Computed values

Within DFT-r2SCAN, FeIr5 in Cmmm, orthorhombic (uniaxial [100] strain of -1.2%) is found to have a cell volume per atom of 13.9 Å³ per atom.
ordered Zr0.5Hf0.5N in Pmmn, orthorhombic was studied in PET-MAD-S 1.6 (machine-learned potential), where its cell volume per atom equals 11.9 Å³ per atom.
Within rVV10, C2F4 in P21/c, monoclinic (P = 1 GPa) is found to have a cell volume per atom of 11.5 Å³ per atom.
Within DFT-HSE06, Sc2SiGe in Pm is found to have a cell volume per atom of 18.5 Å³ per atom.
Within DFT-r2SCAN, Cu2LaNi3 in P6/mmm, hexagonal is found to have a cell volume per atom of 14.5 Å³ per atom.
ordered Mg0.2Cd0.8S in R3m, rhombohedral was studied in vdW-DF2, where its cell volume per atom equals 27.1 Å³ per atom.
Within DFT-r2SCAN, Bi2Cs2SrZn in P-4m2, tetragonal is found to have a cell volume per atom of 42.5 Å³ per atom.
ordered Mg0.4Cd0.6S0.8Se0.2 in R3m, rhombohedral ((10-10) in-plane biaxial strain of +0.75%) was studied in DFT-PBEsol, where its cell volume per atom equals 24.7 Å³ per atom.
Within DFT-HSE06, CdS4Se2Zn5 in P3m1, trigonal is found to have a cell volume per atom of 21.9 Å³ per atom.
Within DFT-r2SCAN, PbMg4Te2SSe2 in Cm is found to have a cell volume per atom of 24.2 Å³ per atom.
Within DFT-r2SCAN, S2Te5Zn7 in R3m, rhombohedral is found to have a cell volume per atom of 25.9 Å³ per atom.
Within DFT-PBEsol, rhombohedral KNbO3 in R3m, rhombohedral ((0001) in-plane biaxial strain of +1%) is found to have a cell volume per atom of 13.0 Å³ per atom. When unstrained KNbO3 (P4mm) is measured, the volume is 12.98 Å³/atom (diffraction).
Cu2RhTi in I4/mmm, tetragonal was studied in DFT-r2SCAN, where its cell volume per atom equals 13.0 Å³ per atom.
As2BaCdSr in Cmc21, orthorhombic was studied in DFT-r2SCAN, where its cell volume per atom equals 30.6 Å³ per atom.
ordered CaSe0.8Te0.2 in Immm, orthorhombic was studied in DFT-r2SCAN, where its cell volume per atom equals 27.4 Å³ per atom.
Within DFT-HSE06, CGeV2 MAX phase (P = 6 GPa) is found to have a cell volume per atom of 11.2 Å³ per atom.
Within DFT-r2SCAN, antiperovskite InLa3N is found to have a cell volume per atom of 27.2 Å³ per atom. In experiments on InLa3N (Pm-3m), the volume is 26.96 Å³/atom (diffraction).
V3Mo3Pd2 in R32 was studied in PET-OMat-S (machine-learned potential), where its cell volume per atom equals 14.7 Å³ per atom.
CNVW in P3m1, trigonal was studied in DFT-PBEsol, where its cell volume per atom equals 9.4 Å³ per atom.
ordered PbS0.25Se0.5Te0.25 in R3m, rhombohedral (P = 4 GPa) was studied in DFT-HSE06, where its cell volume per atom equals 27.9 Å³ per atom.
AlAs2B in P-4m2, tetragonal ((100) in-plane biaxial strain of -3%) was studied in DFT-PBEsol, where its cell volume per atom equals 17.2 Å³ per atom.
Within DFT-PBEsol, Ag4Pd3Pt in C222, orthorhombic is found to have a cell volume per atom of 15.6 Å³ per atom.
Within PET-OMat-S (machine-learned potential), ordered In0.8Ga0.2As0.6Sb0.4 in R3m, rhombohedral (P = 6 GPa) is found to have a cell volume per atom of 28.0 Å³ per atom.
AgAlGa4Se8 in P-42m, tetragonal was studied in DFT-HSE06, where its cell volume per atom equals 25.3 Å³ per atom.
PbTa2 in I4/mmm, tetragonal ((110) in-plane biaxial strain of -1.2%) was studied in TM, where its cell volume per atom equals 19.2 Å³ per atom.
RhTeY in F-43m, cubic ((111) in-plane biaxial strain of -0.8%) was studied in DFT (LDA), where its cell volume per atom equals 21.5 Å³ per atom.
Cl4Li2Zn in P-42m, tetragonal was studied in PET-OMAD-S+D3(BJ) (machine-learned potential), where its cell volume per atom equals 21.0 Å³ per atom. Experiment gives Cl4Li2Zn (Fd-3m) a volume of 19.77 Å³/atom (diffraction).
C4Nb3Zr3 in C2, monoclinic was studied in DFT-r2SCAN, where its cell volume per atom equals 14.2 Å³ per atom.
full-Heusler CrFe2Ga was studied in AM05, where its cell volume per atom equals 11.0 Å³ per atom. As measured, it has a volume of 12.35 Å³/atom (diffraction).
ordered MnHgSe0.5Te1.5 in P3m1, trigonal was studied in DFT-r2SCAN (remark: not the ground state), where its cell volume per atom equals 32.4 Å³ per atom.
Within r2SCAN+rVV10, AgBTe2 in I-42d is found to have a cell volume per atom of 23.9 Å³ per atom.
Ba2ZnNAs in P21/m was studied in DFT-r2SCAN, where its cell volume per atom equals 26.2 Å³ per atom.